First-principles data

Compound, Space group, System, Theory, Result, measured
Zr4S5Se2Te, P3m1, external pressure of 8 GPa, r2SCAN+D3(BJ), unit-cell parameter a 3.535 angstrom; lattice parameter c 23.21 angstrom; D_calc 5.360 g/cc; mean NN distance 2.590 angstrom; shortest Se nearest-neighbour distance 2.641 angstrom; maximum first-shell Se–neighbour separation r_max 2.645 angstrom, -
RbIrSbO6, P312, -, r2SCAN, unit-cell parameter a 5.268 angstrom; lattice parameter c 6.341 angstrom; D_calc 5.399 g/cc; mean NN distance 2.057 angstrom; shortest Sb nearest-neighbour distance 2.005 angstrom; maximum first-shell Sb–neighbour separation r_max 2.005 angstrom, -
V8Ta, I4/mmm, -, r2SCAN, unit-cell parameter a 9.093 angstrom; lattice parameter c 3.023 angstrom; D_calc 7.821 g/cc; mean NN distance 2.534 angstrom, -
Co2N, P-31m, -, r2SCAN, unit-cell parameter a 4.675 angstrom; lattice parameter c 4.221 angstrom; D_calc 8.223 g/cc; mean NN distance 1.882 angstrom, Co2N (Pnnm): density = 7.66 g/cm³ (X-ray density)
tetragonal TlInTe2, I4/mcm, -, r2SCAN, unit-cell parameter a 8.658 angstrom; lattice parameter c 7.281 angstrom; D_calc 6.990 g/cc; mean NN distance 3.035 angstrom, "a = 8.478, c = 7.186 Å (diffraction)"
C3H2F6O4S2, P21, external pressure of 2 GPa, HSE06+D3, unit-cell parameter a 4.983 angstrom; unit-cell edge length b 8.806 angstrom; lattice parameter c 8.787 angstrom; D_calc 2.454 g/cc; mean NN distance 1.315 angstrom; shortest S nearest-neighbour distance 1.412 angstrom, "C3H2F6O4S2 (P21): a = 5.429, b = 9.24, c = 9.298 Å (294 K, X-ray diffraction, on the paper's own axes)"
HfTiBr6, P-31m, +3% (11-20) biaxial strain, r2SCAN+D3(BJ), unit-cell parameter a 6.803 angstrom; lattice parameter c 6.262 angstrom; D_calc 4.771 g/cc; mean NN distance 2.624 angstrom; ε_⊥ (normal to the (11-20) plane) -1.181 %, -
RbLiGeF6, P312, -, HSE06, unit-cell parameter a 5.192 angstrom; lattice parameter c 6.078 angstrom; D_calc 3.266 g/cc; mean NN distance 1.946 angstrom; shortest Li nearest-neighbour distance 2.054 angstrom; maximum first-shell Li–neighbour separation r_max 2.054 angstrom, -
Cu2HgGeSTe3, Cm, -, PBEsol, unit-cell parameter a 8.435 angstrom; unit-cell edge length b 8.464 angstrom; lattice parameter c 7.081 angstrom; D_calc 6.585 g/cc; mean NN distance 2.421 angstrom; β angle of the conventional unit cell 125.6 deg, -
TaNb3AsP3, Cm, -1.5% (001) biaxial strain, r2SCAN, unit-cell parameter a 11.81 angstrom; unit-cell edge length b 3.304 angstrom; lattice parameter c 6.830 angstrom; D_calc 8.140 g/cc; mean NN distance 2.526 angstrom; shortest Ta nearest-neighbour distance 2.511 angstrom, -
MgCu7S5Se3, P3m1, +1% (0001) biaxial strain, r2SCAN, unit-cell parameter a 3.778 angstrom; lattice parameter c 24.69 angstrom; D_calc 4.715 g/cc; mean NN distance 2.278 angstrom; shortest Se nearest-neighbour distance 2.354 angstrom; maximum first-shell Se–neighbour separation r_max 2.484 angstrom, -
BaCa2NP, P4/mmm, at 3 GPa, r2SCAN, unit-cell parameter a 4.736 angstrom; D_calc 3.711 g/cc; mean NN distance 2.614 angstrom; shortest Ca nearest-neighbour distance 2.368 angstrom; maximum first-shell Ca–neighbour separation r_max 2.368 angstrom; relative volume change -4.716 %, -